Simulation summary

Crystal	Space group	System	Method	Remark	εs	experiment
ZrGeO4	Cmmm	-	DFT-PBEsol	-	24.7	-
monoclinic Sr₂Ra₄Se₅S	C2/m	-	DFT-PBEsol	-	16.4	-
monoclinic CdLiCsO₂	C2/m	-	DFT-PBEsol	-	11.4	-
triclinic Sn₂Pb₂Ca₃SrO₁₂	P1	-	DFT-r2SCAN	-	20.5	-
dolomite-type MgSrC₂O₆	-	-	DFT-r2SCAN	-	8.8	-
trigonal GaTl₂AgF₆	P3̄m1	-	DFT-r2SCAN	-	14.7	-
wurtzite BeO	P6₃mc	(101̄0) biaxial strain, ε∥ = +2%, ε⊥ = 0	DFT-PBEsol	-	7.5	unstrained BeO (P63mc): static permittivity = 6.6
Au2Al2SeS3	P1	-	DFT-r2SCAN	-	12.0	-
tetragonal LiBSnO₄	I4̄	-	DFT-PBEsol	-	7.6	-
orthorhombic MgCa₂SbAs	Cmc2₁	-	DFT-PBEsol	doubtful	20.2	-
tetragonal ScYAs₂O₈	I4̄m2	-	DFT-PBEsol	-	12.6	-
monoclinic InBi₂S₄Cl	C2/m	-	DFT-PBEsol	-	43.7	-
rhombohedral TeSO₆	R3̄	in the TeSeO₆ lattice	DFT (LDA)	doubtful	31.5	-
rhombohedral AgSr₂NaCl₆	R3	-	DFT-PBEsol	-	6.9	-
orthorhombic CdMg₃O₄	Pmmm	-0.75% axial strain in the [100] direction	r2SCAN+D3(BJ)	-	15.0	-
rhombohedral AlGaIn₂P₄	R3m	-	DFT-PBEsol	doubtful	12.9	-
rhombohedral Al₃GaBP₅	R3m	-2% (0001) biaxial strain	DFT-r2SCAN	-	10.0	-
monoclinic Pb₂ZrSrO₇	C2	-	DFT-PBEsol	doubtful	24.4	-
KRbAl2S4	Pm	-	SG4	-	9.9	-
In2P2S2Te5Se	P1	+1% uniaxial strain along [010], other dimensions held	DFT-PBEsol	doubtful	19.4	-
monoclinic V₂SrO₆	C2/m	at a pressure of 2 GPa	DFT-r2SCAN	-	22.7	-
Ruddlesden-Popper Ba2SnO4	I4/mmm	+0.8% biaxial strain in the (001) plane	DFT-r2SCAN	-	18.2	-
zinc-blende ZnS	F-43m	+1% uniaxial strain along [001]	PBEsol+U+D3(BJ)-ATM	-	8.5	unstrained ZnS (F-43m): static permittivity = 8.9 (300 K, oscillator fit to infrared reflectivity)
rhombohedral GaScCO	R3̄m	-	DFT-PBEsol	-	24.4	-
Mg2AgGaSe4	I-42m	+3.38% shear strain between [100] and [001]	DFT-r2SCAN	-	8.1	-
orthorhombic MgK₂H₃F	Immm	at a pressure of 6 GPa	DFT-PBEsol	-	6.2	-
orthorhombic TiSiO₄	Cmmm	-	DFT-PBEsol	doubtful	103.1	Ti0.5Si0.5O2 (alloy): static permittivity = 23 (sol-gel film calcined at 600 C, 0.5 kHz to 13 MHz, approximate)
MgZn3Se2Te2	Amm2	-	DFT-PBEsol	doubtful	10.4	-
rhombohedral LaNaSe₂	R3̄m	-	DFT-PBEsol	-	14.6	-
orthorhombic Ba₄SbBr₅	Immm	-	DFT-r2SCAN	-	8.9	-
orthorhombic TlK₂PO₄	Imm2	-	DFT-PBEsol	-	19.4	-
NaLiLaYTe4	P2/m	-	DFT-r2SCAN	-	18.0	-